CuPbH3 (Pm-3m, #221) | PET-OMat-S (machine-learned potential) | heat of formation 0.36 eV per atom
Ga3N2P (Amm2, #38) | r2SCAN+D3(BJ) | cell volume per atom 14.0 A^3/atom
AlBN2 (R3m, #160), (0001) in-plane biaxial strain of -2% | PET-OMat-S (machine-learned potential) | energy relative to the unstrained structure 12.63 meV/atom | mean biaxial stress (tension positive) -12.50 GPa
GaAl2N3 (Cm, #8) | HSE06@PBE | computed minimum vertical band gap 4.469 eV [expt.: GaAl2N3 (alloy, P63mc): band gap = 4.87 eV (film, optical transmittance and reflectance)]
anti-Ruddlesden-Popper Ca4Sb2O (I4/mmm) | PBE (remark: doubtful) | ε(0) 36.4
NaMgHBr2 (P2/m), on the lattice of NaMgHCl2 | PBEsol | average nearest-neighbour interatomic distance 2.360 angstrom | Br-site bond length averaged over the 2 nearest neighbours 2.590 angstrom
spinel cadmium thioaluminate | SCAN | cell volume per atom 19.4 A^3/atom [expt.: CdAl2S4 (I-4): volume = 22.82 Å³/atom (diffraction)]
Ba2TiMnSb4 (I-4m2) | PBE (remark: doubtful) | cell volume per atom 30.8 A^3/atom